Simulation summary

* cubic YCuZn$_2$ [Fm$\bar{3}$m]: MACE-MPA-0 (machine-learned potential) shear modulus (Hill average) 12.84 GPa, Young's modulus (Hill average) 36.42 GPa, highest zone-centre vibration of the computed cell 190.7 cm⁻¹, Poisson's ratio (Hill average) 0.419, longitudinal speed of sound in a polycrystal 3.714 km/s, transverse speed of sound in a polycrystal 1.389 km/s
* rhombohedral ScAlO$_3$ [R3c], (11$\bar{2}$0) slab, 5.1 Å film: DFT (PBE) ionization potential 6.39 eV
* MoNbSe4 [P-6m2], Bi substituting for Mo, 1 in 4: PBE+D3(BJ) substitution energy 4.21 eV
* ferruccite (NaBF$_4$), (001) slab, 6.9 Å film: CHGNet 0.3.0+D3(BJ) (machine-learned potential) surface energy 0.24 J/m²
* rhombohedral ordered Mg$_{0.2}$Zn$_{0.8}$S [R3m], (11$\bar{2}$0) slab, 7.8 Å film: LDA+U electron affinity 3.74 eV
* rhombohedral ordered CsBr$_{0.5}$Cl$_{0.5}$ [R$\bar{3}$m], (11$\bar{2}$0) slab, 5.0 Å film: DFT (PBE) electron affinity 1.32 eV
* tetragonal HfZrTiGeO$_8$ [I$\bar{4}$], point defect O$_\text{i}^{×}$, 24-atom cell, from the pure elements: MACE-MPA-0 (machine-learned potential) defect formation energy 2.10 eV
* trigonal TaWMoP$_3$ [P3m1], point defect W$_\text{Ta}^{×}$, 24-atom cell: r2SCAN meta-GGA density of states within about 0.4 eV of the Fermi level 0.398 states/eV per atom
* orthorhombic ordered Sn$_{0.5}$Si$_{0.5}$O$_2$ [Cmmm], (010) slab, 12.9 Å film: HSE06@PBE calculated smallest direct gap 3.379 eV
* rhombohedral CdSnS$_3$ [R$\bar{3}$], point defect Bi$_\text{Cd}$, 1 in 6: PBE+rVV10L (remark: doubtful: it includes the strain energy of another functional's geometry) substitution energy 0.82 eV
* trigonal Cd$_5$HgS$_2$Se$_4$ [P3m1], point defect v$_\text{S}^{×}$ (next to 1 Cd and 3 Hg), 36-atom cell, from the pure elements: MACE-MPA-0 (machine-learned potential) defect formation energy 1.16 eV
* hexagonal HfWN$_2$ [P$\bar{6}$m2], point defect Nb$_\text{W}$, 11.1% Nb: DFT (PBE) lattice constant a 2.952 Å, lattice constant c 5.905 Å, mean distance from the doped site to its 6 nearest neighbours 2.196 Å, change in volume per atom 0.283 %
* monoclinic CoPtNiAl$_3$ [C2/m], point defect Au$_\text{Pt}$, 1 in 4: r2SCAN meta-GGA (remark: doubtful: it includes the strain energy of another functional's geometry) substitution energy 1.68 eV
* graphite (C) [P6$_3$/mmc], two-dimensional crystal, 4 layers: DFT-LDA cleavage energy 0.13 J/m²
* orthorhombic MgZnCd$_2$F$_8$ [Immm]: DFT (PBEsol) mean electron mass 0.46 electron masses
* L10 NiFe [P4/mmm], (110) slab, 3.5 Å film: DFT-LDA net moment 1.76 μB per atom
* SiSn [P63mc]: DFT (PBEsol) volume 26.9 Å³ per atom
* rhombohedral NaBiS$_2$ [R$\bar{3}$m], (11$\bar{2}$0) slab, 4.0 Å film: DFT (PBEsol) surface energy 0.32 J/m²
* zinc-blende ZnTe, (110) slab, 19.7 Å film: DFT (PBE) mean distance to the nearest neighbour 2.645 Å, distance between the film's outermost nuclei 17.84 Å, shortest distance between two atoms 2.608 Å
* monoclinic ordered NaCl$_{0.6}$Br$_{0.4}$ [C2/m], (100) slab, 13.6 Å film: BLYP electron affinity 1.21 eV
* trigonal Si$_3$Ge$_2$Sn [P3m1], (11$\bar{2}$0) slab, 4.0 Å film, hydrogen-capped: PET-OMAD-S (machine-learned potential) surface energy relative to the bulk and H2 molecules 0.202 J/m²
* orthorhombic AlSc$_2$N$_3$ [Immm], (001) slab, 18.5 Å film: AM05 (remark: doubtful: it includes the strain energy of another functional's geometry) surface energy 2.68 J/m²
* TiIn3O6 [R3]: RPBE (remark: doubtful) density of states within about 0.4 eV of the Fermi level 0.287 states/eV per atom, spin polarisation near the Fermi level 44.45 %
* cubic Sr2NiWO6 [Fm-3m]: DFT (PBEsol) (remark: doubtful) hole mass (harmonic mean over directions) 0.696 m_e
* periclase (MgO), (110) slab, 16.5 Å film: DFT (PBE) calculated band gap 2.13 eV [lab value: bulk MgO (Fm-3m): band gap = 7.8 eV]
* epsilon-InSe, two-dimensional crystal, 2 layers: PBE+D3(BJ) ionization potential 5.65 eV
* tetragonal MoGeSi [I4mm], (110) slab, 6.9 Å film: DFT (PBEsol) mean distance to the nearest neighbour 2.562 Å, distance between the film's outermost nuclei 4.828 Å, shortest distance between two atoms 2.507 Å
* α-AlH$_3$, (11$\bar{2}$0) slab, 6.7 Å film: PBE+D3 electron affinity 4.23 eV
* C15 ZrZn2 [Fd-3m], Cd substituting for Zn, 1 in 16: r2SCAN+rVV10 substitution energy 0.61 eV
* tetragonal YScInN$_3$ [I4mm], (110) slab, 7.0 Å film: DFT-LDA ionization potential 4.06 eV
* vacancy-ordered double perovskite Cs$_2$TeI$_6$, (111) slab, 13.4 Å film: HSE06@PBE electron affinity 4.08 eV
* Zr3C [P6322]: r2SCAN meta-GGA density 6.194 g/cm³, mean distance to the nearest neighbour 2.306 Å, lattice constant a 5.752 Å, lattice constant c 5.346 Å, mean distance from C to its 6 nearest neighbours 2.306 Å